First-principles data

## CdV4GaC2 (space group P-6m2)
hybrid DFT (HSE06) results
calculated electronic band gap: 0.0 eV

## In4PNSb2 (space group Amm2)
DFT (r2SCAN) results
density of states N(E) averaged over approximately EF ± 0.2 eV: 0.269 states/eV per atom

## NaInS2 (space group P3m1)
AM05 results
calculated minimum vertical band gap: 1.911 eV

## CoRh2Pt (space group I-4m2)
hybrid DFT (HSE06) results
density of states N(E) averaged over approximately EF ± 0.2 eV: 0.603 states/eV per atom
spin polarisation of the electronic states near the Fermi level: 29.34 %
largest local spin magnetic moment μ_spin: 2.494 Bohr magnetons

## hexagonal MoP, +2% biaxial strain in the (11-20) plane, other dimensions held
DFT (PBEsol) results
frequency of the lowest Γ-point optical mode (negative values denote imaginary frequencies): 377.1 cm⁻¹
λe-ph: 0.287
electron MFP at 300 K: 9.807 nm

## CsLiGeF6 (space group P312)
DFT (PBEsol) results
formation energy per atom: -2.8 eV atom⁻¹

## Ta3In (space group P4/mmm)
MS2 results
density of states N(E) averaged over approximately EF ± 0.2 eV: 0.543 states/eV per atom
mean Fermi speed: 3.697 10⁵ m/s

## Sc2NiGa3 (space group P3m1)
DFT (PBEsol) results
average volume per atom: 17 Å^3/atom

## MgCd3Rh4Ge2 (space group Cm)
PET-OMat-S (machine-learned potential) results
incompressibility: 100 GPa

## MgCd2Te3 (space group Pm)
hybrid DFT (HSE06) results
calculated electronic band gap: 2.0 eV

## Mg2TaCu (space group I4/mmm)
DFT (r2SCAN) results
ρ_calc: 7.096 g/cm³
average distance from each atom to its closest neighbor: 2.754 angstrom
lattice parameter along the a axis: 4.299 angstrom
c lattice constant: 14.84 angstrom
average Ta-site bond length (4 nearest neighbors): 2.661 angstrom

## β-Ga2O3 (space group C2/m)
DFT (r2SCAN) results
remark: without LO-TO splitting
highest-frequency Γ mode without LO–TO splitting: 762 cm⁻¹
expt.: highest zone-centre phonon 767.3 cm⁻¹ (beta, monoclinic, 293 K, polarized micro-Raman)

## ZnZr3Ti2 (space group P4/mmm), on the lattice of MgZr3Ti2
DFT (r2SCAN) results
average distance from each atom to its closest neighbor: 3.051 angstrom
average Zn-site bond length (12 nearest neighbors): 3.087 angstrom

## LaNi2Si (space group R-3m)
DFT (r2SCAN) results
average volume per atom: 17 Å^3/atom
expt.: volume 17.63 Å³/atom (293 K, diffraction)

## Rb4Au4Se2TeS (space group Imm2)
hybrid DFT (HSE06) results
calculated minimum vertical band gap: 2.946 eV

## SrLaAu2P2 (space group P-3m1), -3.6% uniaxial strain along [11-20]
DFT (r2SCAN) results
remark: without LO-TO splitting
highest-frequency Γ mode without LO–TO splitting: 262 cm⁻¹

## TaS (space group P-6m2)
r2SCAN-L results
formation energy per atom: -0.7 eV atom⁻¹

## Hf3CN2 (space group I4/mmm)
PET-OMAD-S (machine-learned potential) results
incompressibility: 252 GPa

## YNbSe4 (space group C2/c), +2% biaxial strain in the (010) plane, other dimensions held
DFT (r2SCAN) results
total energy per atom referenced to zero strain: 9.848 meV per atom
avg. in-plane stress (+ = tension): 3.054 GPa

## RbKPdBr4 (space group Pmmm), +3.38% shear strain between [001] and [100]
PBEsol+DMFT results
maximum long-time d-shell magnetic moment in the paramagnetic phase: 0.017 Bohr magnetons
largest equal-time local magnetic moment of any d shell: 0.799 Bohr magnetons

## TiAs (space group P63/mmc), at 2.5 GPa
DFT (r2SCAN) results
average volume per atom: 17 Å^3/atom

## CuAg4Sn (space group C2/m)
DFT (r2SCAN) results
formation energy per atom: 0.1 eV atom⁻¹

## Mg2SnSiP4 (space group I-4)
DFT (PBEsol) results
εs: 12

## BSeCl (space group Amm2), +2% uniaxial strain along [010]
HSE06+D3 results
remark: without LO-TO splitting
highest-frequency Γ mode without LO–TO splitting: 1015 cm⁻¹

## NbMo3CN (space group Imm2)
DFT (PBEsol) results
remark: without LO-TO splitting
highest-frequency Γ mode without LO–TO splitting: 706 cm⁻¹

## BaLa2Zn3 (space group P4/mmm)
N12 results
density of states N(E) averaged over approximately EF ± 0.2 eV: 0.939 states/eV per atom

## body-centered cubic K, +1% biaxial strain in the (001) plane
optPBE-vdW results
density of states N(E) averaged over approximately EF ± 0.2 eV: 0.745 states/eV per atom
mean Fermi speed: 8.250 10⁵ m/s
intraband plasma frequency ωp (isotropic average): 4.215 eV
in-plane Drude plasma frequency: 4.216 eV
bare c-axis plasma frequency ωp,c: 4.214 eV
ρ0λ averaged over transport directions: 21.89 10⁻¹⁶ Ω m²
expt.: unstrained K (Im-3m): plasma energy 3.9 eV, plasma energy 3.84 eV (300 K, extrapolated from infrared, Drude fit from infrared), plasma energy 3.94 eV (from optical plasma edge, core polarisation neglected)

## In2Ga2AlAs5 (space group I-4m2)
PET-OMAD-S (machine-learned potential) results
Hill shear modulus: 29.75 GPa
Hill-averaged Young's modulus: 76.52 GPa
elastic stiffness coefficient c11: 107.0 GPa
elastic stiffness coefficient c12: 25.18 GPa
elastic stiffness coefficient c13: 46.42 GPa
elastic stiffness coefficient c33: 86.75 GPa

## La2NiZn (space group Amm2), +3% biaxial strain in the (001) plane, other dimensions held
DFT (PBEsol) results
remark: without LO-TO splitting
highest-frequency Γ mode without LO–TO splitting: 163 cm⁻¹

## Nb8NiRu3 (space group C2/m)
SevenNet-0 (machine-learned potential) results
remark: doubtful: it relaxed to a cell whose proportions differ from the given one's by over 8%
formation energy per atom: -0.2 eV atom⁻¹

## InAl2N3 (space group P-3m1), at 12 GPa
DFT (r2SCAN) results
lattice parameter along the a axis: 2.955 angstrom
c lattice constant: 7.346 angstrom
ρ_calc: 6.299 g/cm³
average distance from each atom to its closest neighbor: 2.064 angstrom
minimum first-shell distance around N: 2.024 angstrom
maximum first-shell bond length around nitrogen: 2.237 angstrom

## Sb2SO6 (space group C2/c)
DFT (r2SCAN) results
εs: 12